## C4 Si1 Ti1 V2 (P3m1), +0.75% axial strain in the [0001] direction
DFT-PBEsol results
volume: 11.4 Å³ per atom

## titanium tantalum germanide (Ti3TaGe2) (P2/m)
MACE-MPA-0 (machine-learned potential) results
volume: 16.1 Å³ per atom

## molybdenum (Mo)
DFT-PBEsol results
volume: 15.3 Å³ per atom
lab value: volume 15.58 Å³/atom (diffraction)

## Ti3ReNi2 intermetallic (P4/mmm)
SevenNet-l3i5 (machine-learned potential) results
remark: doubtful: it relaxed to a cell whose proportions differ from the given one's by over 8%
volume: 14.1 Å³ per atom

## SrLaIr intermetallic (Cmcm)
DFT-PBEsol results
volume: 31.7 Å³ per atom

## cesium actinium fluoride (CsAcF4) (P4/mmm)
rSCAN results
volume: 20.9 Å³ per atom

## 2H-tungsten(IV) selenide
optB88-vdW results
volume: 21.4 Å³ per atom
lab value: volume 20.15 Å³/atom (diffraction)

## BeZn3Se3Te (R3m)
vdW-DF3-opt2 results
volume: 22.8 Å³ per atom

## lithium silver lead iodide (LiAgPb2I6) (R3), 8 GPa
DFT-PBEsol results
volume: 29.0 Å³ per atom

## InAlP2 (R3m), +1% biaxial strain in the (11-20) plane
PET-OMat-S+D3(BJ) (machine-learned potential) results
volume: 23.1 Å³ per atom

## Y4RuZn3 (P4/mmm)
PET-OMat-S (machine-learned potential) results
volume: 22.1 Å³ per atom

## HfZr3F8 (R3m)
HSE06+D3 results
volume: 13.9 Å³ per atom

## As2 Ga3 N1 (Pmm2)
DFT (r2SCAN) results
volume: 18.4 Å³ per atom

## Cd1 Cu2 Ge1 S1 Se1 Te2 (Cm)
PET-OMat-S (machine-learned potential) results
volume: 25.6 Å³ per atom

## Sc2AgGa3 (P3m1)
DFT (r2SCAN) results
volume: 18.4 Å³ per atom

## RuPt2AuAl2 (P-4m2)
r2SCAN+SOC results
volume: 17.4 Å³ per atom

## I1 La1 O4 Sb2 (P4/mmm)
DFT-PBEsol results
volume: 17.8 Å³ per atom

## magnesium zinc nitride (MgZn2N2) (P-3m1), +2% equibiaxial strain in (0001)
DFT-PBEsol results
volume: 11.0 Å³ per atom

## lead manganese fluoride (PbMnF6) (R-3m)
DFT-PBEsol results
volume: 12.6 Å³ per atom

## scandium rubidium oxide (ScRbO2) (R-3m)
LDA+U results
volume: 13.8 Å³ per atom
lab value: ScRbO2 (P63/mmc): volume 14.63 Å³/atom (diffraction)

## Ba1 Br5 Sb1 Sr3 (Imm2), -0.8% equibiaxial strain in (010)
PET-OMat-S (machine-learned potential) results
volume: 38.3 Å³ per atom

## sodium ruthenium bromide (Na2RuBr6) (R-3)
rVV10 results
volume: 27.5 Å³ per atom

## AgGa2AsSe2 (I-4m2)
DFT-PBEsol results
volume: 23.8 Å³ per atom

## aluminium arsenide (AlAs), +0.75% equibiaxial strain in (110)
GFN1-xTB (tight binding) results
volume: 21.9 Å³ per atom
lab value: unstrained AlAs (F-43m): volume 22.67 Å³/atom (diffraction)

## Ba2CuAu (P63/mmc)
DFT-PBEsol results
volume: 36.0 Å³ per atom

## titanium molybdenum silicide (Ti3MoSi2) (Fmm2)
rVV10 results
volume: 15.3 Å³ per atom

## Al1 As3 Ga3 P1 (Pmm2), +1% equibiaxial strain in (001)
DFT (LDA) results
volume: 22.0 Å³ per atom

## Pd3In (Pm-3m), -1.6% uniaxial strain along [110]
DFT (r2SCAN) results
volume: 15.9 Å³ per atom

## ScIrRhGa intermetallic (I-4m2)
BEEF-vdW results
volume: 15.4 Å³ per atom

## Hf2VMoGa2 (P-4m2)
DFT (r2SCAN) results
volume: 17.0 Å³ per atom

## CoCu5 intermetallic (P4/mmm)
r2SCAN+rVV10 results
volume: 11.2 Å³ per atom

## Sc2TaNbGe2 (P-4m2)
HISS+SOC results
volume: 18.8 Å³ per atom